First-principles data

## Sc₂AuGa₃ in P3m1
r2SCAN results
resistivity ρ at 300 K: 36.3 uOhm cm

## TeO₂ in Pmc2₁
HSE06+D3 results
average volume per atom: 15.6 Å³/atom
measured: TeO2 (P41212): volume = 14.66 Å³/atom (diffraction)

## Li₅AuO₂Te in P4/mmm
HSE06 results
computed direct gap Eg,dir: 1.919 eV

## Co₆CuRuAl₄ in I4mm
HSE06 results
remark: doubtful: it relaxed to a cell whose proportions differ from the given one's by over 8%
average DOS within approximately ±0.4 eV of the Fermi level: 0.213 states/eV per atom
electron spin polarization in an energy window around EF: 31.11 %
maximum atom-resolved spin moment: 1.875 Bohr magnetons
enthalpy of mixing ΔH_mix from the P4mm end members Co₃CuAl₂ and Co₃RuAl₂: 2.593 meV atom⁻¹

## PdIn in P6/mmm
r2SCAN results
ρλ figure of merit for c-axis transport: 6.908 10⁻¹⁶ Ω m²

## Ca₅Mg in P4/mmm
PBEsol results
average DOS within approximately ±0.4 eV of the Fermi level: 1.115 states/eV per atom

## Zr₅Si in Cmmm
HSE06 results
average volume per atom: 20.9 Å³/atom

## La2Si2Te in R-3m, on the lattice of La2Ge2Te
HSE06 results
computed bandgap: 0.00 eV